Computed values

Bi2SeCl in R-3m by r²SCAN+rVV10 -> computed band gap 0.00 eV
Y2Ti3O9 in P-3c1 by HSE -> computed band gap 4.12 eV
KAuS in Cmcm by DD-RSH-CAM with spin-orbit coupling -> computed band gap 4.02 eV
CaSiP2 in Fdd2 by r²SCAN+rVV10 -> computed band gap 1.51 eV
Rb2PtH3Br3 in P31m by r²SCAN+rVV10 -> computed band gap 3.87 eV
Ba3GaS4Br in I4/mcm by HSE -> computed band gap 3.79 eV
LiCdVO4 in Pc by TASK -> computed band gap 4.06 eV
KAg2AuO2 in Ibam by r²SCAN -> computed band gap 0.92 eV
CdMnSe2 in P-4m2 by HSE -> computed band gap 2.43 eV
Bi2GeTe4 in P-3m1 by HSE -> computed band gap 1.16 eV; vs experimental value: Bi2GeTe4 (R-3m): band gap = 0.2 eV (0 K)
Cs4OCl2 in I4/mmm by HSE -> computed band gap 1.71 eV
Rb2CdCr2O8·2H2O in P-1 by HSE -> computed band gap 4.12 eV
LiCdPS4 in I-4 by HSE -> computed band gap 3.93 eV
KSn3SbTe5 in R3m by HSE -> computed band gap 0.44 eV
H3AsO3 in R-3 by HSE -> computed band gap 5.42 eV
monoclinic InSe by DD-r²SCANH with spin-orbit coupling -> computed band gap 1.70 eV; vs experimental value: InSe (layered bulk crystal, polytype not specified, R3m): band gap = 1.35 eV (optical transmission)
K6HfTi2O9 in Amm2 by HSE -> computed band gap 5.32 eV
MgSnSb2Br4 in P3m1 by HSE06+D3 -> computed band gap 1.49 eV
Na2H(OH) in P21/m by HSE -> computed band gap 4.65 eV
Sc2Br3Cl3 in P31m by HSE -> computed band gap 4.40 eV
LaBi3S6 in P21/c by r²SCAN+rVV10 -> computed band gap 1.72 eV
AgGa in R-3m by r²SCAN -> computed band gap 0.00 eV
LiNiO2 in I41/amd by r²SCAN+U -> computed band gap 0.00 eV; vs experimental value: LiNiO2 (R-3m): band gap = 0.4 eV (powder)
MoO2Br2 in Fmm2 by optB86b-vdW -> computed band gap 1.39 eV
Na2TaNbO6 in R3 by HSE -> computed band gap 4.27 eV
Sn3Mo4Te8Cl6 in P312 by HSE -> computed band gap 1.26 eV
KCuTe in P63/mmc by DD-r²SCANH with spin-orbit coupling -> computed band gap 1.92 eV
GaAl4N5 in P3m1 by HSE -> computed band gap 4.55 eV
cinnabar-type HgSe in P3221 by r²SCAN+D4 -> computed band gap 1.17 eV; vs experimental value: HgSe (F-43m): band gap = 0.0 eV (zero-gap material)
CuAsSe3 in P-31m by r²SCAN -> computed band gap 0.00 eV
Ca3Ga2Si3O12 in Ia-3d by r²SCAN -> computed band gap 5.29 eV
Li2BeH4 in I-4 by DD-RSH-CAM -> computed band gap 7.44 eV